{"formula": "cubic ZnSe", "case": "-1.5% axial strain in the [001] direction", "xc": "LDA", "strain energy [meV atom⁻¹]": 0.809, "σ (uniaxial, tension positive) [GPa]": -0.770}
{"formula": "Cd2Be3S3Se2", "sg": "Imm2", "xc": "PBEsol", "average volume per atom [Å3/atom]": 19.0}
{"formula": "Ti4Al3", "sg": "P6/mmm", "xc": "LDA", "ΔHf [eV per atom]": -0.37}
{"formula": "KTlCl4", "sg": "I4_1/a", "xc": "HSE06+BSE", "lowest direct exciton binding energy [eV]": 1.456, "energy of the lowest optically active exciton [eV]": 2.228}
{"formula": "ordered Ta0.75Nb0.25VAl", "sg": "Pmm2", "xc": "optB86b-vdW", "density of states within about 0.4 eV of the Fermi energy [states/eV per atom]": 0.859}
{"formula": "Bi3SbS3Te3", "sg": "Pm", "xc": "PET-OMat-S+D3(BJ) (machine-learned potential)", "ΔHf [eV per atom]": -0.32}
{"formula": "bromellite (BeO)", "case": "-1% axial strain in the [1-100] direction", "xc": "SG4", "strain energy [meV atom⁻¹]": 0.910, "σ (uniaxial, tension positive) [GPa]": -3.955}
{"formula": "Fe2As", "sg": "P4/nmm", "measured": "ordered moment = 1.28 μB (for Fe, neutron diffraction)", "xc": "HSE06", "density of states within about 0.4 eV of the Fermi energy [states/eV per atom]": 0.397, "spin polarization ratio near the Fermi energy [%]": -37.60, "largest local spin magnetic moment μ_spin [μB]": 3.203}
{"formula": "Ga4NAs2P", "sg": "P3m1", "xc": "revTPSS", "density of states within about 0.2 eV of the Fermi energy [states/eV per atom]": 0.069}
{"formula": "wurtzite CdSe", "sg": "P6_3mc", "case": "-0.75% axial strain in the [11-20] direction", "measured": "unstrained CdSe (P63mc): volume = 28.05 Å³/atom (diffraction)", "xc": "bond-order (force field)", "average volume per atom [Å3/atom]": 27.5}
{"formula": "Ni5Cu", "sg": "P4/mmm", "xc": "BLYP", "magnetization M [μ_B/atom]": 0.47}
{"formula": "Ca3PBr3", "sg": "Pm-3m", "xc": "TASK", "mh* (harmonic average over directions) [m₀]": 0.551}
{"formula": "MnTiF6", "sg": "R-3", "xc": "r²SCAN", "average volume per atom [Å3/atom]": 13.8}
{"formula": "ordered Sc0.2Al0.8N", "sg": "I4/m", "xc": "PBEsol", "mh* (harmonic average over directions) [m₀]": 0.510, "GH [GPa]": 192.4, "E_VRH [GPa]": 457.8, "elastic stiffness constant C11 [GPa]": 481.6, "elastic stiffness constant C12 [GPa]": 123.4}
{"formula": "ordered Ba0.5Sr0.5SnS3", "sg": "Amm2", "xc": "mTASK", "computed lowest direct band-gap energy E_dir [eV]": 1.152}
{"formula": "Pd4NiAu", "sg": "P4/mmm", "xc": "r²SCAN", "bulk modulus B [GPa]": 180}